Cu1 Hg1 Te2(103) slab in I-42d, #122; r²SCAN; specific surface energy: 0.3 J/m2
chalcopyrite MgSnAs2 in I-42d, #122; DFT-LDA; Wulff-shape surface energy Σγ_hkl A_hkl/ΣA_hkl: 0.73 J/m2; percentage of total facet area from the dominant form in the equilibrium morphology: 30 %; Wulff shape flatness: 1; particle elongation (Gibbs–Wulff construction): 1.02; sphericity of the Wulff shape: 0.96; formation energy of a 5 nm nanoparticle: -0.124 eV/atom
Ge1 Ni1 O6 Te1 in P-31c, #163; r2SCAN+U; crystallographic density Dx: 6.19 g/cm³; decomposition energy ΔEd (compound minus competing phases): 18 meV atom⁻¹
Be1 Pt2 Ta1(101) slab in P4/mmm, #123; r²SCAN; E_vac − EF: 4.8 eV
ordered KBr0.5Cl0.5(10-17) slab in R-3m, #166; r2SCAN+rVV10; specific surface energy: 0.3 J/m2
Bi2PdO4 in P4/ncc; G₀W₀@r2SCAN (with r2SCAN's spin-orbit coupling added); calculated direct QP gap (G₀W₀+SOC): 1.84 eV; calculated difference between the direct and fundamental band gaps (G0W0+SOC): 0.65 eV
Al4 Fe1 Y1 in Pmma, #51; r²SCAN; formation energy: -0.4 eV/atom
Fe1 Pt3 Sb8 in P2/m, #10; r²SCAN; average energy of a set of vacancies: 2.17 eV
Bi1 Sb1 Te4 Tl2 in P2/m, #10, neutral missing Te atom (V_Te), μ_Te at the Te-rich limit; r2SCAN+rVV10; formation energy: 1.8 eV
double perovskite Sr2LuBiO6; r2SCAN+rVV10; particle elongation (Gibbs–Wulff construction): 1.02; Wulff shape flatness: 1.03; percentage of total facet area from the dominant form in the equilibrium morphology: 25 %; Wulff-shape surface energy Σγ_hkl A_hkl/ΣA_hkl: 1.42 J/m2; formation energy of a 5 nm nanoparticle: -2.583 eV/atom; sphericity of the Wulff shape: 0.94
Cu3 In1 Te4 in P-4m2, #115; r2SCAN+rVV10; formation energy: -0.2 eV/atom
Lu3Pt4 in R-3, (4-3-11) surface; r²SCAN; E_vac − EF: 3.8 eV
Mg1 O3 Pb1 in R-3, #148; HSE; calculated electronic band gap: 2.5 eV
ordered In0.125Ga0.875As in F-43m, #216; HSE; calculated electronic band gap: 1.1 eV
orthorhombic silver aluminium oxide, neutral missing O atom (V_O), μ_O at the O-rich limit; r2SCAN+rVV10; formation energy: 4.6 eV
Ruddlesden-Popper Sr3Mo2O7; r²SCAN; shear elastic modulus: 75 GPa; Young's modulus E: 195 GPa
N1 Ta1 Ti1 in P4/nmm, #129; r2SCAN+rVV10; magnetization M: 0.0 Bohr magnetons per atom
Fe1 Li4 O12 Sb1 W2 in P1, #1; r2SCAN+U; magnetization M: 0.0 Bohr magnetons per atom
Ge2 S5 Sb2 in P-3m1, #164; r2SCAN+rVV10; incompressibility: 29 GPa
Ca2CdZn2Se5 in I-4m2, (001) surface; r2SCAN+rVV10; specific surface energy: 0.6 J/m2
In4GeS4 in Pa-3, interstitial Al; r2SCAN, against HSE06's band edges; ionization energy of the deepest defect level, measured from the nearer band edge: 0.35 eV
germanium(II) telluride(061) slab in Cmcm, #63; r2SCAN+D4; specific surface energy: 0.2 J/m2
Mn2 Nb1 S6 in C2/m, #12; r²SCAN; incompressibility: 28 GPa
titanium diantimonide in I4/mcm, #140; r²SCAN; cell volume per atom: 22 Å³/atom [lab value: volume 21.51 Å³/atom (293 K, diffraction)]
Ga1 K1 Sb4 in Pnma, #62; HSE; calculated direct gap Eg^dir: 0.76 eV; calculated E_gap with SO coupling: 0.67 eV
Mo1 N32 Sr32 V7 in P1, #1; r²SCAN; magnetization M: 0.0 Bohr magnetons per atom
Nb1 Ni2 Sc1 Sn2(001) slab in I-42d, #122, NM calculation; r²SCAN; specific surface energy: 2.0 J/m2
ordered CdSiSb0.5As1.5(001) slab in C2, #5; r2SCAN+rVV10; specific surface energy: 0.8 J/m2
scandium tellurate in P321, #150; HSE; calculated direct gap Eg^dir: 5.09 eV
Co7 Mn1 in Fm-3m, #225; r²SCAN; incompressibility: 192 GPa
Na3Sc2Pb3 in P63/mcm, (10-10) surface; r²SCAN; specific surface energy: 0.5 J/m2
Mn1 Ni5 P1(112) slab in P4/mmm, #123; r²SCAN; specific surface energy: 1.9 J/m2